We ran PBEsol on HfZr4Cu (space group P4/mmm, #123) (remark: without LO-TO splitting) and found that its highest Γ-point phonon frequency is 187 cm⁻¹.
We ran PET-MAD-S 1.6+D3(BJ) (machine-learned potential) on Mg2PAt (space group I-42d, #122) (remark: without LO-TO splitting) and found that its highest Γ-point phonon frequency is 435 cm⁻¹.
In the lab, unstrained BP (zinc blende, F-43m) shows a highest zone-centre phonon of 794 cm⁻¹ (300 K, Raman scattering). We ran PBEsol on zinc blende boron phosphide (+2% uniaxial deformation along [110]) (remark: without LO-TO splitting) and found that its highest Γ-point phonon frequency is 808 cm⁻¹.
We ran SG4 on Ag2HgGeTe4 (space group I-4) (+1.5% biaxial strain in the (001) plane) (remark: without LO-TO splitting) and found that its highest Γ-point phonon frequency is 206 cm⁻¹.
When AuCuF6 (space group R-3) (+4.5% shear strain between [0001] and [11-20]) is calculated with LDA (remark: doubtful: it relaxed to a cell whose proportions differ from the given one's by over 8%; without LO-TO splitting), the highest Γ-point phonon frequency is 554 cm⁻¹.
We ran PBEsol on YTi2Rh3 (space group P4/mmm, #123) (remark: without LO-TO splitting) and found that its highest Γ-point phonon frequency is 277 cm⁻¹.
We ran HSE06+D3(BJ) on MgThBr6 (space group C2/m, #12) (remark: without LO-TO splitting) and found that its highest Γ-point phonon frequency is 259 cm⁻¹.
In experiments on BiVO4 (monoclinic scheelite (clinobisvanite), C2/c), the highest zone-centre phonon is 826 cm⁻¹ (powder, Raman spectroscopy). When tetragonal scheelite BVO is calculated with SevenNet-0 (machine-learned potential) (remark: without LO-TO splitting), the highest Γ-point phonon frequency is 753 cm⁻¹.
We ran HSE06 on YAu2Si2 (space group I4/mmm) (+6.75% shear strain between [110] and [001]) (remark: without LO-TO splitting) and found that its highest Γ-point phonon frequency is 494 cm⁻¹.
When K2CaSn2S4 (space group C2/m, #12) (under biaxial strain of +3.6% in the (100) plane, other dimensions fixed) is calculated with r²SCAN (remark: without LO-TO splitting), the highest Γ-point phonon frequency is 308 cm⁻¹.
When Na2Pd3O4 (space group Immm, #71) (-2% uniaxial deformation along [001]) is calculated with r²SCAN (remark: without LO-TO splitting), the highest Γ-point phonon frequency is 576 cm⁻¹.
We ran rVV10 on Sr2ZnI6 (space group C2/m, #12) (remark: without LO-TO splitting) and found that its highest Γ-point phonon frequency is 223 cm⁻¹.
When Cu2ZrP2 (space group P-3m1, #164) (uniaxial ε_[0001] = +4.5%, ε_⊥ = 0) is calculated with PET-OMat-S (machine-learned potential) (remark: without LO-TO splitting), the highest Γ-point phonon frequency is 303 cm⁻¹.
When KNaTeBr6 (space group P312, #149) (+1% uniaxial deformation along [11-20]) is calculated with r²SCAN (remark: without LO-TO splitting), the highest Γ-point phonon frequency is 195 cm⁻¹.
We ran SevenNet-0+D3(BJ) (machine-learned potential) on PbBrI (space group R-3m, #166) (at 1 gigapascals) (remark: without LO-TO splitting) and found that its highest Γ-point phonon frequency is 124 cm⁻¹.
Experiment gives HgTe (zinc blende, F-43m) a highest zone-centre phonon of 116 cm⁻¹ (film, 1.5 K, resonant Raman scattering). We ran PBEsol on zinc blende mercury telluride (under biaxial strain of -3% in the (001) plane) (remark: without LO-TO splitting) and found that its highest Γ-point phonon frequency is 121 cm⁻¹.